First-principles data

crystal & space group & system & functional & remark & result & lab value \\
\hline
monoclinic BrClH2K4 & P2/m, No. 10 & pressurized to 6 GPa & LAK & - & computed minimum vertical band gap 4.849 eV & - \\
InGa3SbAs3 & Amm2 & at 2 GPa & r²SCAN & - & computed band-gap energy 0.46 eV & - \\
rhombohedral potassium gold fluoride KAuF6 & R-3, No. 148 & - & PBEsol & - & reciprocal of the direction-averaged inverse hole effective mass 4.114 mₑ; shear modulus (VRH average) 7.13 GPa; isotropic Young's modulus in the Voigt–Reuss–Hill (VRH) scheme 18.32 GPa; elastic modulus C11 22.68 GPa; elastic modulus C12 8.88 GPa & - \\
tetragonal titanium palladium antimonide TiPd2Sb & P4/mmm, No. 123 & - & r²SCAN & - & V/N 16.7 Å³ per atom & - \\
CuMnAs & P4/nmm & -2% biaxial strain in the (001) plane & r²SCAN & not the ground state; doubtful: it relaxed to a cell whose proportions differ from the given one's by over 8% & N(E) within ~0.2 eV of EF 0.434 states/eV per atom; spin polarisation near the Fermi level -27.45 %; maximum atom-resolved spin moment 4.129 μ_B; E(ε) − E(0) 4.588 meV per atom; average in-plane normal stress (+ tensile, − compressive) -2.037 GPa & CuMnAs (tetragonal Cu2Sb type, P4/nmm): ordered moment 3.6 μB (film, for Mn, 300 K, neutron diffraction) \\
Cu2Al2S3Te & C2 & - & DSH & - & computed band-gap energy 2.91 eV & - \\
tetragonal cadmium mercury thallium chloride Cd3HgTl4Cl4 & I-42m, No. 121 & (001)-plane biaxial strain: +1.2% & r2SCAN+SOC & - & computed band-gap energy 0.00 eV & - \\
AuCdAlS3 & Cm & - & PBEsol & doubtful & reciprocal of the direction-averaged inverse hole effective mass 0.219 mₑ & - \\
rhombohedral barium lead sulfide BaPbS2 & R-3m, No. 166 & - & PBEsol & - & total (electronic + ionic) dielectric constant 30.9 & - \\
trigonal La-Ag-Ni-Al compound La2Ag3NiAl2 & P3m1, No. 156 & - & r2SCAN+rVV10 & - & N(E) within ~0.2 eV of EF 0.699 states/eV per atom & - \\
tetragonal Pd-Pt-Ni compound PdPtNi2 & P4/mmm, No. 123 & at the lattice parameters of FePtNi2 & PBEsol & - & lowest optical-branch frequency at the BZ center (negative for an imaginary mode) 136.7 cm⁻¹ & - \\
orthorhombic Al2In2PSb3 & Pmm2, No. 25 & - & PBEsol & - & V/N 29.3 Å³ per atom & - \\
Al4AsP3 & P3m1 & - & PET-OMAD-S (machine-learned potential) & - & incompressibility 80 GPa & - \\
orthorhombic lutetium tantalum nitride Lu3TaN4 & Cmmm, No. 65 & - & PET-OMAD-S (machine-learned potential) & - & shear modulus (VRH average) 145.5 GPa; isotropic Young's modulus in the Voigt–Reuss–Hill (VRH) scheme 358.6 GPa; Voigt-Reuss-Hill Poisson ratio ν_VRH 0.233; longitudinal sound speed in the polycrystalline material 5.613 km/s; polycrystalline shear wave velocity 3.314 km/s; Debye temperature from elastic constants 478.3 K & - \\
rhombohedral gallium aluminum antimonide GaAl4Sb5 & R3m, No. 160 & - & PBEsol & - & V/N 29.1 Å³ per atom & - \\
tetragonal beryllium mercury zinc sulfide Be2Hg2ZnS5 & I-4m2, No. 119 & uniaxial [110] strain of -3.6% & DD-PBE0 & - & computed band-gap energy 1.96 eV & - \\
ζ′-Au5Sn & - & - & LDA & - & lowest optical-branch frequency at the BZ center (negative for an imaginary mode) 49.23 cm⁻¹ & - \\
rhombohedral scandium lithium selenide ScLiSe2 & R3m, No. 160 & - & HISS & - & computed band-gap energy 2.65 eV & - \\
rhombohedral Ti-Co-Al compound Ti2Co3Al & R-3m, No. 166 & at the lattice parameters of Sc2Co3Al & r²SCAN & - & N(E) within ~0.2 eV of EF 0.899 states/eV per atom & - \\
orthorhombic Hf-Ni-Pt-Pd compound HfNiPtPd & Pmmm, No. 47 & - & PBEsol+DMFT & - & max. long-lived d moment (PM state) 0.024 μ_B; largest instantaneous d-shell moment m_inst 1.000 μ_B; ratio of the quasiparticle effective mass to the band mass 1.120 & - \\
rhombohedral indium gallium aluminum nitride In3GaAlN5 & R3m, No. 160 & (10-10)-plane biaxial strain: +1.5% & B3LYP & - & computed minimum vertical band gap 1.403 eV; E(ε) − E(0) 5.667 meV per atom; average in-plane normal stress (+ tensile, − compressive) 4.258 GPa & - \\
monoclinic lithium nickel oxide LiNiO2 & P2_1/c, No. 14 & - & r²SCAN & - & V/N 8.3 Å³ per atom & - \\
Sn4Zn2S3Se3 & P3m1 & - & PET-OMAD-S (machine-learned potential) & - & V/N 28.8 Å³ per atom & - \\
AgAlTe2 & P-4m2 & - & PET-OMat-S (machine-learned potential) & - & lowest optical-branch frequency at the BZ center (negative for an imaginary mode) 41.87 cm⁻¹; Tr(κL)/3 at 300 K 2.316 W m⁻¹ K⁻¹; phonon thermal conductivity κph in the plane normal to c at 300 K 2.594 W m⁻¹ K⁻¹; c-axis phonon thermal conductivity κph at T = 300 K 1.761 W m⁻¹ K⁻¹; average lattice thermal conductivity of the isotopically pure crystal at 300 K 2.332 W m⁻¹ K⁻¹ & - \\